Computed values

PBEsol run on Cd1 Se2 Zn1 [P3m1] finished: bulk modulus = 56 GPa
PBEsol run on Ba1 Ca1 Nb2 O6 [Fm-3m], in the BaSrNb₂O₆ lattice finished: bulk modulus = 180 GPa
PBE run on Ga1 N2 Sc1 [P3m1], in the ScInN₂ lattice finished: bulk modulus = 74 GPa
rev-vdW-DF2 run on InN (indium nitride) [P6₃/mmc] finished: bulk modulus = 155 GPa [experiment: InN (wurtzite, P63mc): bulk modulus 126 GPa]
PET-OMat-S (machine-learned potential) run on Cu1 Hf1 [Pm-3m] finished: bulk modulus = 124 GPa
PET-OMat-S (machine-learned potential) run on Cd3 Pt3 Sn1 Zn1 [Pmm2] finished: bulk modulus = 76 GPa
SevenNet-0 (machine-learned potential) run on Mg1 Te6 Zn5 [R3] finished: bulk modulus = 41 GPa
AM05 run on Cs1 F2 I1 Pb1 [P4/mmm] finished: bulk modulus = 30 GPa
r2SCAN run on Cd1 Te3 Zn2 [P6₃mc] finished: bulk modulus = 45 GPa
MACE-MPA-0 (machine-learned potential) run on Sc2InGaSe6 [R3] finished: bulk modulus = 57 GPa
PET-OMAD-S (machine-learned potential) run on PtSi (platinum silicide) [F-43m] finished: bulk modulus = 132 GPa
r2SCAN run on AlB2-type hafnium diboride finished: bulk modulus = 262 GPa [experiment: bulk modulus 282 GPa (powder, radial X-ray diffraction under pressure)]
LDA run on HgS (mercury sulfide) [F-43m], in the HgSe lattice finished: bulk modulus = 34 GPa [experiment: HgS (P3221): bulk modulus 19.4 GPa (powder, high-pressure X-ray diffraction to 20 GPa)]
LDA run on wurtzite SiGe [P63mc] finished: bulk modulus = 86 GPa
PET-OMat-S (machine-learned potential) run on Cr (chromium) [Im-3m] finished: bulk modulus = 204 GPa [experiment: bulk modulus 160.2 GPa]
PET-OMAD-S (machine-learned potential) run on Cd5HgS5Se [P3m1] finished: bulk modulus = 58 GPa
SevenNet-l3i5 (machine-learned potential) run on Co1 Fe1 Ni6 [P4/mmm] finished: bulk modulus = 202 GPa
SevenNet-0 (machine-learned potential) run on LuHf2Zr [Pmm2] finished: bulk modulus = 86 GPa
PET-OMat-S (machine-learned potential) run on Co3 Ge2 Si1 Zr3 [P-6] finished: bulk modulus = 156 GPa
LDA run on H4 Na1 Rb3 [Pmmm] finished: bulk modulus = 15 GPa
PET-OMAD-S (machine-learned potential) run on Ga3NPAs [P3m1], on the lattice of Al3NPAs finished: bulk modulus = 95 GPa
PET-OMat-S (machine-learned potential) run on IrNi3GeSi3 [Pm] finished: bulk modulus = 167 GPa
PBEsol run on wurtzite cadmium sulfide [P6₃mc] finished: bulk modulus = 62 GPa [experiment: bulk modulus 62.7 GPa (wurtzite)]
WC run on Pb (lead) [Fm-3m] finished: bulk modulus = 45 GPa [experiment: bulk modulus 43 GPa (298 K, isothermal)]
r2SCAN run on half-Heusler TiNiSi finished: bulk modulus = 171 GPa
PET-OMAD-S (machine-learned potential) run on C1 N2 Nb1 W2 [P-6m2] finished: bulk modulus = 347 GPa
PET-OMat-S+D3(BJ) (machine-learned potential) run on Nb2 O10 P1 Ta1 [P-4] finished: bulk modulus = 49 GPa
MACE-MPA-0 (machine-learned potential) run on ZrSi3O8 [Cmmm] finished: bulk modulus = 245 GPa
PET-OMat-S (machine-learned potential) run on Al₂S₃ (aluminum sulfide) [R-3c] finished: bulk modulus = 96 GPa
MACE-MPA-0 (machine-learned potential) run on Ag1 Cu1 Ir1 Pt1 [P3m1] finished: bulk modulus = 173 GPa
LDA run on Cd5 Se4 Te1 [I-4m2] finished: bulk modulus = 62 GPa
PBE run on Se2 Sn3 Te1 [P-3m1] finished: bulk modulus = 47 GPa